Within DFT-PBEsol, lead metastannate in Pm-3m (fixed PbTiO3 cell) is found to have a theoretical smallest direct gap of 2.928 eV. When unstrained PbSnO3 (Fd-3m) is measured, the band gap is 2.8 eV (powder, UV-vis diffuse reflectance). Within r²SCAN+SOC, KAgPdBr4 in Pmmm (remark: without LO-TO splitting) is found to have a highest Γ-point phonon frequency of 254 cm^-1. Within DFT-PBEsol, sodium lanthanum oxide in R-3m is found to have a theoretical bandgap energy of 3.8 eV. Within GLLB-SC, beta-NaFeO2-type zinc germanium nitride is found to have a theoretical smallest direct gap of 3.060 eV. As measured, it has a band gap of 3.4 eV (photoluminescence). thallium gallium diselenide in I222 was studied in MACE-MPA-0 (machine-learned potential), where its volume per atom equals 28 Å³/atom. In experiments on TlGaSe2 (I4/mcm), the volume is 26.01 Å³/atom (diffraction). Within PET-OMat-S (machine-learned potential), MnCoPtNi in Pmmm is found to have a bulk modulus of 119 GPa. BaMnS3 in P6_3/mmc was studied in DFT-HSE06, where its maximum atom-resolved spin moment equals 3.291 μB. K2NaAlAs2 in Ibam was studied in MACE-MPA-0 (machine-learned potential), where its volume per atom equals 27 Å³/atom.